DFT results

SevenNet-l3i5+D3(BJ) (machine-learned potential) gives monoclinic Pt4ZrS5Se5 (space group Cm) a volume of 19.9 Å³/atom.

DFT-r2SCAN predicts that a rhombohedral CsO3Br(11-20) slab (space group R3m) (16.1-Å-thick slab) has a surface energy of 0.21 J/m2.

DFT (LDA) predicts that a monoclinic AgTeI(010) slab (space group C2/m) (6.3-Å-thick slab) has a work function of 5.48 eV.

PET-OMat-S (machine-learned potential) predicts that orthorhombic GaHf2C (space group Cmcm) has a volume of 16.5 Å³/atom.

DFT-r2SCAN predicts that tetragonal ReKCl5F (space group I4mm) has a volume of 37.3 Å³/atom.

vdW-DF2 predicts that substitutional O on the N site (site 3 of 4) in orthorhombic Hf2CN (space group Pmm2) (1-in-8 replacement) has a density of states within about 0.4 eV of the Fermi level of 0.209 states/eV per atom.

DFT-HSE06 gives a neutral Ni antisite on the Ge site in tetragonal NiPtGe (space group P4/nmm) (24 atoms/cell) a density of states within about 0.4 eV of the Fermi level of 0.190 states/eV per atom, a spin polarisation near the Fermi level of -12.67 %, a net spin moment of the cell of 2.206 μB and a largest spin moment on one atom of 1.385 μB.

DFT-PBEsol gives a neutral Ga vacancy (site 1 of 4) in Y2ScGa9 (space group P4/mmm) (24-atom cell, from the pure elements) a formation energy of 1.13 eV.

v2-sregTM predicts that orthorhombic Fe2Ti4As3 (space group Amm2) has a magnetic moment of 0.39 μB/atom.

MACE-MPA-0 (machine-learned potential) predicts that TiCrIrZn (space group F-43m) has a shear modulus (Hill average) of 81.52 GPa, a Young's modulus (Hill average) of 215.6 GPa, an elastic constant C11 of 268.0 GPa, an elastic constant C12 of 169.3 GPa, an elastic constant C44 of 114.1 GPa and a Poisson's ratio (Hill average) of 0.322.

r²SCAN+D3(BJ) predicts that the neutral Te vacancy (2-fold site) in rhombohedral Pt3Te8 (space group R-3) (33-atom cell, Te-rich growth conditions) (remark: doubtful: it includes the strain energy of another functional's geometry) has a formation energy of 1.27 eV.

DFT (LDA) predicts that the (10-10) surface of Zr2Ni4ZnAl (space group P-3m1) (7.0 Å film) (remark: doubtful: it includes the strain energy of another functional's geometry) has a surface energy of 2.68 J/m2.

DFT-PBEsol gives tetragonal WTa2Si2 (space group P4/mbm) a formation energy of -0.48 eV/atom.

PET-OMat-S (machine-learned potential) predicts that substitutional Zn on the Cd site (site 2 of 3) in monoclinic Cd3PCl3 (space group Pm) (1-in-12 replacement) has a substitution energy of -0.15 eV.

HSE06+D3 gives NbSe2Br2 (space group C2/m) a volume of 26.1 Å³/atom. Experimentally, NbSe2Br2 (C2/m) has a volume of 25.58 Å³/atom (293 K, diffraction).

DFT-PBEsol predicts that orthorhombic ordered Ta0.5Nb1.5C (space group Pmn21) has a bulk modulus of 250 GPa.

DFT-PBEsol predicts that a neutral interstitial Li atom in haydeeite (MgH6Cu3O6Cl2) (36 atoms/cell) has a net spin moment of the cell of 5 μB and a largest spin moment on one atom of 0.610 μB.

MGGAC predicts that substitutional Ni on the Zn site in tetragonal ZnFeLa2C (space group P4/mmm) (1-in-6 replacement) (remark: doubtful: the cells may be in different spin or electronic states, so their differences needn't come from the stated change) has a density of states within about 0.4 eV of the Fermi level of 0.727 states/eV per atom.

HISS predicts that orthorhombic dimagnesium tricarbide (Mg2C3) (space group Pnnm) has a computed widest gap near the Fermi level of 2.796 eV and a computed gap between filled and empty levels of 2.796 eV.

rev-vdW-DF2 predicts that Hf2TiSe4Te2 (space group C2/m) (remark: doubtful: it includes the strain energy of another functional's geometry) has a formation energy of -1.10 eV/atom.

LMBJ predicts that cubic NiCdRb2F6 (space group Fm-3m) (remark: not the ground state) has a magnetic moment of 0.20 μB/atom.

GW (G0W0@PBE) gives the (110) surface of Ca2V2O7 (space group C2/m) (11.2 Å film) a computed band gap of 6.62 eV. As measured, bulk Ca2V2O7 (P-1) has a band gap of 2.67 eV (powder, UV-visible absorption edge).

DFT-HSE06 gives a (010) slab of monoclinic zinc molybdenum oxide (ZnMoO4) (space group P21/c) (10.2-Å-thick slab) an electron affinity of 3.42 eV.

DFT-r2SCAN predicts that Zn3CdS4 (space group Pm) has a hole mass (harmonic mean over directions) of 0.490 m_e and an energy of mixing from CdS and ZnS in the R3m structure of 19.37 meV/atom.

HSEsol+SOC predicts that a (110) slab of tetragonal germanium ditelluride (GeTe2) (space group I-42d) (12.3-Å-thick slab) (remark: doubtful) has a work function of 4.93 eV.

AM05 predicts that the (110) surface of Mn3Au4 (space group I4/mmm) (11.7 Å film) (remark: not the ground state) has a work function of 4.55 eV.

DFT (LDA) gives cubic rhodium(III) fluoride (RhF3) (space group Fd-3m) a computed widest gap near the Fermi level of 0.720 eV and a computed gap between filled and empty levels of 0.720 eV.

HISS+SOC predicts that a monoclinic CdAg2SiS3Se(010) slab (space group Cm) (7.8-Å-thick slab) has a computed band gap of 2.92 eV.

DFT-r2SCAN predicts that the neutral O vacancy (site 4 of 4) in tetragonal SnFe2Ba3O9 (space group P4/mmm) (30-atom supercell, elemental reference states) has a formation energy of 0.84 eV.

LAK predicts that substitutional Ru on the Y site (site 1 of 2) in cubic yttrium sesquioxide (space group Ia-3) (1-in-16 replacement) has a net spin moment of the cell of 1 μB and a largest spin moment on one atom of 0.853 μB.

DFT-r2SCAN gives orthorhombic Rh5AlTa2 (space group Fmm2) (near configuration) a density of states within about 0.4 eV of the Fermi level of 0.365 states/eV per atom and an interaction energy of the pair (negative for attraction) of 0.679 eV.

DFT-r2SCAN gives tetragonal AgBa5 (space group P4/mmm) a lattice constant a of 4.236 Å and a lattice constant c of 18.29 Å.